TaCoNiAl5 in Pmm2, orthorhombic by MACE-MPA-0 (machine-learned potential) => bulk modulus 147 GPa
Hg2SnGeP4 in I-4 by r2SCAN => bulk modulus 70 GPa
MgBi2O6 in P-31m, trigonal by PBEsol => bulk modulus 104 GPa
Ga5Al3N4P4 in R3m, rhombohedral by SevenNet-0 (machine-learned potential) => bulk modulus 101 GPa
Co5PtNi2 in I4/mmm by PET-OMat-S (machine-learned potential) => bulk modulus 150 GPa
Ir3Al3Si in R-3m, rhombohedral, at the lattice parameters of Co3Al3Si by PBEsol => bulk modulus 423 GPa
Mn2Ta2CSi2 in I4/mmm, tetragonal by HSE06 (remark: doubtful) => bulk modulus 158 GPa
half-Heusler ZrPtPb by PBEsol => bulk modulus 136 GPa
Mn3Co4Ga in I41/amd by MACE-MPA-0 (machine-learned potential) => bulk modulus 176 GPa
HgAg4 in Immm, orthorhombic by SevenNet-l3i5 (machine-learned potential) => bulk modulus 83 GPa
Ti3Te in Pm-3n, cubic by PBEsol => bulk modulus 129 GPa
rock salt beryllium oxide by PBEsol => bulk modulus 254 GPa [measured: BeO (P63mc): bulk modulus = 212 GPa]
CaH2S2 in P-3m1, on the lattice of SrH2S2 by rVV10 => bulk modulus 10 GPa
Pd3Si in Pm-3m by HSE06 => bulk modulus 194 GPa
Cd3ZnSTeSe2 in Amm2, orthorhombic by PBEsol => bulk modulus 51 GPa
Zr2PtS6 in P-3m1, trigonal by r²SCAN+D3(BJ) => bulk modulus 43 GPa